DFT results

We ran GGA-PBEsol on Al₂GaSb₂As [I-4m2] and found that its incompressibility is 58 GPa. When α-tin is calculated with GGA-PBEsol, the incompressibility is 42 GPa. In the lab, it shows a bulk modulus of 43 GPa (diamond cubic (alpha)). We ran GGA-PBEsol on Ir3RhAl4 [Im-3m] and found that its incompressibility is 238 GPa. We ran GGA-PBEsol on B2 ruthenium aluminide and found that its incompressibility is 221 GPa. When it is measured, the bulk modulus is 208 GPa (polycrystal, experimental column of Table 8). When ordered AlAs₀.₂₅P₀.₇₅ [P-43m] is calculated with PET-OMat-S+D3(BJ) (machine-learned potential), the incompressibility is 84 GPa. We ran GGA-PBEsol on MgZnSe2 [P3m1] and found that its incompressibility is 55 GPa. We ran GGA-PBEsol on B₂AsSb [P-4m2] ((100) biaxial strain, ε = +2%) and found that its incompressibility is 103 GPa. When hcp rhenium [P6₃/mmc] is calculated with PET-OMAD-S (machine-learned potential), the incompressibility is 331 GPa. As measured, Re (P63/mmc) has a bulk modulus of 372 GPa (298 K, isothermal). When GaRe₃ [Pm-3n] is calculated with PET-OMAD-S (machine-learned potential), the incompressibility is 293 GPa. When AlIn₂P₂As [I-4m2] is calculated with GGA-PBEsol, the incompressibility is 69 GPa. We ran GGA-PBEsol on hexagonal lithium phosphide ((11-20) biaxial strain, ε = -1%) and found that its incompressibility is 44 GPa. In experiments on Li3P (hexagonal Na3As-type, P63/mmc), the bulk modulus is 30 GPa (powder, 300 K, XRD pressure-volume data). We ran GGA-PBEsol on indium monotelluride (InTe) [Fm-3m] and found that its incompressibility is 49 GPa. Experimentally, it has a bulk modulus of 69.7 GPa (6-coordinate). When hafnium diselenide (HfSe₂) [P2₁/c] is calculated with GGA-PBEsol, the incompressibility is 58 GPa. When Ti3Ta3Al2 [R32] is calculated with GGA-PBEsol, the incompressibility is 150 GPa. We ran PET-OMAD-S (machine-learned potential) on Mo₂WTa [Cmm2] and found that its incompressibility is 248 GPa. When Pd₅Sr [P6/mmm] is calculated with GGA-PBEsol, the incompressibility is 130 GPa. When half-Heusler PtTiGe [F-43m] (P = 6 GPa) is calculated with PET-OMAD-S (machine-learned potential), the incompressibility is 191 GPa. We ran MACE-MPA-0 (machine-learned potential) on ZrPtGe [F-43m] and found that its incompressibility is 164 GPa. When GaInScN₃ [P3m1] is calculated with GGA-PBEsol, the incompressibility is 203 GPa. We ran r²SCAN on zinc-blende BeS [F-43m] and found that its incompressibility is 96 GPa. As measured, BeS (F-43m) has a bulk modulus of 105 GPa. When Al₅Nb₃ [P4/mmm] is calculated with GGA-PBEsol, the incompressibility is 141 GPa. When AlMoWCu [F-43m] is calculated with GGA-PBEsol, the incompressibility is 209 GPa. We ran GGA-PBEsol on L10 ZnPt [P4/mmm] (P = 5 GPa) and found that its incompressibility is 230 GPa. We ran GGA-PBEsol on Ca4Te3Se [Pm-3m] and found that its incompressibility is 43 GPa. We ran PET-OMAD-S (machine-learned potential) on nickeline (NiAs) [P63/mmc] (at 8 GPa) and found that its incompressibility is 180 GPa. We ran GGA-PBEsol on chalcopyrite copper indium telluride and found that its incompressibility is 51 GPa. Experiment gives it a bulk modulus of 45 GPa (at room temperature). We ran LDA on Ga2AlP2Sb [P3m1] and found that its incompressibility is 75 GPa. We ran LDA on PbY₃S₄ [Pm-3m] and found that its incompressibility is 95 GPa. We ran PET-OMAD-S (machine-learned potential) on Ta₂Nb [P-3m1] and found that its incompressibility is 167 GPa. When AlIr₂Ta [P4/mmm] is calculated with r²SCAN, the incompressibility is 274 GPa. We ran GGA-PBEsol on Ru₂SrP₂ [I4/mmm] and found that its incompressibility is 95 GPa. When tetragonal silicon disulfide ((001) biaxial strain, ε = -3%) is calculated with GGA-PBEsol, the incompressibility is 30 GPa.